{"formula": "wurtzite AlP", "sg": "P6_3mc", "xc": "PBE0@PBE", "calculated direct band gap [eV]": 3.866, "expt.": "AlP (zincblende, F-43m): smallest direct gap 3.63 eV (4 K, optical)"}
{"formula": "hexagonal CdTe", "sg": "P6_3mc", "case": "uniaxial [1-100] strain of +1.5%, laterally clamped", "xc": "r2SCAN0", "calculated direct band gap [eV]": 2.547, "expt.": "CdTe (P63mc): band gap 1.47 eV (film, UV-Vis absorption)"}
{"formula": "AuSbV2O7", "sg": "C2", "xc": "HSE06", "calculated direct band gap [eV]": 2.892}
{"formula": "epsilon-FeSi", "case": "(111) plane strained biaxially by +1%, remaining dimensions unchanged", "xc": "LDA", "remark": "doubtful: the gap is so narrow that the bands may be crossed or inverted", "calculated direct band gap [eV]": 0.144, "expt.": "unstrained FeSi (cubic FeSi (B20), P213): smallest direct gap 0.07 eV (single crystal, 7 K, spectroscopic ellipsometry)"}
{"formula": "Zr4HfO10", "sg": "R-3m", "xc": "PBE", "calculated direct band gap [eV]": 3.904}
{"formula": "ScBiAl2O6", "sg": "R3", "case": "+1% biaxial strain in the (0001) plane", "xc": "HSE06", "calculated direct band gap [eV]": 4.243}
{"formula": "SnS2", "sg": "Fd-3m", "case": "+2% uniaxial deformation along [110]", "xc": "PBEsol", "calculated direct band gap [eV]": 1.075, "expt.": "unstrained SnS2 (CdI2 type (C6), P-3m1): smallest direct gap 2.88 eV (direct transition, optical absorption)"}
{"formula": "YAl3C3", "sg": "P6_3/mmc", "xc": "HSE06", "calculated direct band gap [eV]": 1.724}